Task: estimate the DFT (LDA) result for Pt2FeMo in P4/mmm, no. 123.
Answer: calculated bandgap 0.0 eV

Q: What does DFT-r2SCAN give for CoRhWMo in Pmmm, no. 47 (2 + 2 superlattice)?
A: The ρ_calc is 13.41 g cm⁻³, the mean nearest-neighbor separation is 2.632 Å, the lattice parameter a is 2.688 Å, the b is 7.565 Å, the cell parameter along the c axis is 10.75 Å and the average distance from W to its 12 nearest neighbors is 2.685 Å.

Q: What does DFT-r2SCAN give for HgZnAg2Pd4 in Pmmm, no. 47 (3 + 3 superlattice)?
A: The average distance from Hg to its 8 nearest neighbors is 2.783 Å.

Task: estimate the DD-r2SCANH result for scheelite-type strontium molybdate(VI).
Answer: calculated bandgap 6.4 eV

Task: estimate the DFT-PBEsol result for PdLaGe2Si in I4mm, no. 107.
Answer: volume 19 Å^3/atom

Task: estimate the r2SCAN+rVV10 result for a two-dimensional crystal of Sb2S2Te (two layers, parallel, S over Te).
Answer: calculated min. direct gap 1.176 eV

Experiment gives BiVO4 (Pbcn) a volume of 13.46 Å³/atom (diffraction).
Task: estimate the DFT-HSE06 result for tetragonal scheelite BiVO4 in I41/a.
Answer: volume 13 Å^3/atom

Q: What does DFT-HSE06 give for GaAlTi4O2 in P-3m1, no. 164 (2 + 2 superlattice)?
A: The electronic DOS in a window of about ±0.4 eV centered on the Fermi energy is 0.477 states/eV per atom.

Task: estimate the DFT-HSE06 result for Nb2Mo2C3 in R-3m (2 + 2 superlattice).
Answer: calculated bandgap 0.0 eV

Task: estimate the M11-L result for TaMoRh2 in P4/mmm (1 + 1 superlattice).
Answer: electronic DOS in a window of about ±0.4 eV centered on the Fermi energy 0.737 states/eV per atom

Q: What does DFT-HSE06 give for BaSrMgZnSi2 in Pm (2 + 2 superlattice)?
A: The electronic DOS in a window of about ±0.4 eV centered on the Fermi energy is 0.098 states/eV per atom.

Task: estimate the RPA@r2SCAN result for CuRh2W in I4/mmm, no. 139.
Answer: heat of formation -0.1 eV per atom

Q: What does DFT-PBEsol give for PbSnCa2AsP in Pm, no. 6 (2 + 2 superlattice)?
A: The Debye temperature from elastic wave velocities is 241.3 K.

In the lab, AgBr (Fm-3m) shows an electronic permittivity of 4.62 (298 K) and a refractive index of 2.252 (cubic, 293 K).
Task: estimate the DFT-PBEsol result for rock salt silver monobromide in Fm-3m, no. 225.
Answer: direction-averaged optical dielectric constant 6.502, directionally averaged long-wavelength refractive index 2.550 and Δn (n_e − n_o) 0.000

Task: estimate the Stillinger-Weber (force field) result for Cd2Zn2S2SeTe in C2, no. 5 (1 + 1 superlattice).
Answer: G_Hill 33.19 GPa, isotropic Young's modulus in the Voigt–Reuss–Hill (VRH) scheme 85.25 GPa, highest Γ-point phonon frequency of the simulation cell 424.7 cm⁻¹, Poisson's ratio (Voigt–Reuss–Hill average) 0.284, polycrystalline P-wave velocity 4.609 km s⁻¹ and polycrystalline transverse sound velocity 2.531 km s⁻¹

Q: What does r2SCAN+SOC give for WBC in P2/m, no. 10 (1 + 1 superlattice)?
A: The heat of formation is 0.1 eV per atom.

Q: What does rMS-RPBEl give for CoZnSn in Amm2 (remark: doubtful: it includes the strain energy of another functional's geometry)?
A: The heat of formation is 0.0 eV per atom.

Task: estimate the DFT-r2SCAN result for Al2Rh in Fm-3m, no. 225.
Answer: volume 16 Å^3/atom

When InSe (phase not stated) is measured, the electron mass is 0.143 m_e.
Q: What does vdW-DF3-opt1 give for indium(II) selenide in Pnnm, no. 58 (remark: doubtful: it relaxed to a cell whose proportions differ from the given one's by over 8%)?
A: The electron band mass is 0.16 m_0.

Task: estimate the DFT-HSE06 result for Pd4Al3Ga3 in P2/m (1 + 1 superlattice).
Answer: calculated bandgap 0.0 eV

Task: estimate the DFT (LDA) result for ordered Al0.5In0.5Se in P4/mmm, no. 123 (1 + 1 superlattice).
Answer: compression modulus 69 GPa

Q: What does PET-OMat-S (machine-learned potential) give for Rb2Pt3Se2S2 in Cmmm (2 + 2 superlattice)?
A: The G_Hill is 5.29 GPa, the isotropic Young's modulus in the Voigt–Reuss–Hill (VRH) scheme is 14.61 GPa, the Poisson's ratio (Voigt–Reuss–Hill average) is 0.380, the polycrystalline P-wave velocity is 2.057 km s⁻¹, the polycrystalline transverse sound velocity is 0.904 km s⁻¹ and the Debye temperature from elastic wave velocities is 100.2 K.

Q: What does DFT-r2SCAN give for NiCoPt4 in P4/mmm, no. 123 (1 + 1 superlattice)?
A: The heat of formation is -0.1 eV per atom.

Task: estimate the DFT (LDA) result for Cu3Pd4Mn in P4/mmm, no. 123.
Answer: electronic DOS in a window of about ±0.4 eV centered on the Fermi energy 0.535 states/eV per atom, spin polarization around the Fermi energy 19.25 % and maximum local spin moment 3.583 μB